compound; symmetry; case; method; remark; calculated Eg [eV]; measured
defect chalcopyrite HgGa2Se4; I-4; -; HSE06+D3; -; 2.0; band gap 1.95 eV
Ag2PdO2; Immm; on the r2SCAN structure; G₀W₀@r²SCAN, plus r²SCAN's shift by spin-orbit coupling; -; 0.9; -
CuCd(SeO3)2; P21/c; -; HSE06+D3; -; 3.9; -
rhombohedral Bi₂Se₃; R3̄m; -; revPBE; it relaxed far from the starting structure; 0.9; band gap 0.3 eV (298 K)
Nd3Te4; I-43d; -; PBE0; 4f levels left out; 0.0; -
TbRbSe₂; R3̄m; on the r2SCAN+rVV10 structure; PBEsol with ACBN0's U's; 4f levels left out; 2.9; -
FeLa₄Sb₂S₁₀; Pbcm; -; PBE0; -; 2.8; FeLa4Sb2S10 (phase not stated): optical gap 1.0 eV
alpha-TeO2; P41212; -; HSE06+D3; -; 4.2; optical gap 3.69 eV (from a Tauc plot for an indirect gap, at room temperature, by diffuse reflectance, on a powder)
chalcopyrite AlAgTe₂; -; -; DFT-r2SCAN; -; 1.6; band gap 2.35 eV
Ta₂Rb₃AsS₁₁; Cc; -; BLYP; it relaxed far from the starting structure; 1.9; optical gap 2.21 eV (powder, electronic absorption spectroscopy)
hexagonal La₂O₂S; -; on the r2SCAN structure; DD-RSH-CAM with spin-orbit coupling; -; 4.7; -
zinc-blende InSb; -; -; r²SCAN0; -; 1.2; band gap 0.17 eV (ZnS type, 298 K)
CdBiO₂Cl; P2₁/m; -; revPBE; it relaxed far from the starting structure; 2.8; -
InF₃; R3̄c; -; r²SCAN+rVV10; -; 5.1; band gap 8.2 eV
chalcopyrite FeAgSe₂; -; on the r2SCAN structure; HLE17; -; 0.8; band gap 0.23 eV (chalcopyrite)
ZnHo₂BaO₅; Pnma; -; DFT-HSE06; 4f levels left out; 4.7; -
SbAs; R3m; on the r2SCAN+rVV10 structure; mTASK; -; 0.0; band gap 0 eV (metallic, no gap)
cristobalite-like BPO₄; -; on the r2SCAN structure; HISS; -; 10.7; -
MnYO₃; P6₃cm; -; r²SCANh; -; 2.1; optical gap 1.28 eV (hexagonal, single crystal, 298 K, absorption edge)
TaTl₃S₄; I4̄3m; -; r²SCANh; -; 3.4; optical gap 2.6 eV (optical transmittance edge)
orthorhombic perovskite ScSmO₃; -; -; DFT (LDA); 4f levels left out; 4.4; ScSmO3 (Pnma): optical gap 5.55 eV (from extrapolating the direct absorption edge, at an unstated temperature, by spectroscopic ellipsometry, on a film)
CdSb-type ZnSb; -; on the r2SCAN structure; r²SCANh; -; 0.7; band gap 0.5 eV
alpha-FeP₄; -; -; AM05; -; 0.9; band gap 0.32 eV (monoclinic, 300 K, thermal gap, twice the resistivity activation energy, resistivity vs temperature)
CoPS3; C2/m; -; RPBE; it relaxed far from the starting structure; 0.0; -
orthorhombic FeLuO₃; Pnma; on the r2SCAN+U structure; r²SCANh; -; 3.1; optical gap 2.06 eV (orthorhombic perovskite, powder, direct-transition Tauc fit, UV-vis absorbance)
Cu4O3; I41/amd; on the r2SCAN structure; LAK; -; 0.9; Cu4O3 (I41/amd): band gap 1.5 eV (film, optical absorption)
CaB4O7; P21/c; -; r²SCAN+rVV10; -; 6.4; -
rock-salt BaS; Fm-3m; on the r2SCAN+rVV10 structure; HISS; -; 3.5; band gap 3.88 eV
cubic perovskite CsCaCl3; Pm-3m; -; vdW-DF2; -; 5.1; -
cubic perovskite SrGeO₃; -; -; HSE06+D3; -; 2.4; band gap 2.7 eV (cubic perovskite)
rutile MgF2; P42/mnm; on the r2SCAN structure; DD-r²SCANH; -; 13.7; band gap 12.0 eV
VCsO₃; Pbcm; -; PBE0; it relaxed far from the starting structure; 5.5; optical gap 3.37 eV (powder, indirect, Tauc plot)